r2SCAN+rVV10 gives Ba3 Cl2 O5 Sc2 (I4/mmm, #139) a mean atomic volume of 17.9 Å³ per atom.
r2SCAN predicts that HfNbB4 (P6/mmm) has a mean atomic volume of 9.5 Å³ per atom.
When Na2SiO3 (Cmc21) is measured, the volume is 12.58 Å³/atom (diffraction). r2SCAN+rVV10 gives Na₂SiO₃ (sodium metasilicate) (Cmc2₁, #36) a mean atomic volume of 12.6 Å³ per atom.
Experiment gives HfN (Fm-3m) a volume of 11.53 Å³/atom (diffraction). r2SCAN+rVV10 gives HfN (P63/mmc) a mean atomic volume of 11.5 Å³ per atom.
r2SCAN gives Al2 Dy1 La5 (P2₁/m, #11) a mean atomic volume of 30.4 Å³ per atom.
r2SCAN predicts that Pb3SnSiSe7 (P63) has a mean atomic volume of 27.8 Å³ per atom.
In experiments on LiCaAlF6 (P-31c), the volume is 11.63 Å³/atom (diffraction). r2SCAN+rVV10 gives LiCaAlF6 (P-31c) a mean atomic volume of 11.4 Å³ per atom.
r2SCAN gives Mo1 N1 P1 (Cmc2₁, #36) a mean atomic volume of 11.5 Å³ per atom.
r2SCAN+rVV10 gives SrZnVO4(OH) (P212121) a mean atomic volume of 11.7 Å³ per atom.
r2SCAN gives Os1 Ta2 W1 (Fm3̄m, #225) a mean atomic volume of 16.3 Å³ per atom.
r2SCAN predicts that GaAl2 (I4/mmm) has a mean atomic volume of 16.2 Å³ per atom.
r2SCAN+rVV10 gives Ba2 Bi1 In13 Te2 (Cmcm, #63) a mean atomic volume of 30.4 Å³ per atom.
r2SCAN+D4 predicts that Al1 Ga1 Te2 (I4cm, #108) has a mean atomic volume of 29.4 Å³ per atom.
rev-vdW-DF2 gives Ba2 Pb1 (P4₂/mnm, #136) a mean atomic volume of 57.8 Å³ per atom.
r2SCAN gives Ag1 Al8 Cd1 (P3̄m1, #164) a mean atomic volume of 16.6 Å³ per atom.
PBEsol gives Li1 Ni1 Sb1 (R3̄m, #166) a mean atomic volume of 16.4 Å³ per atom.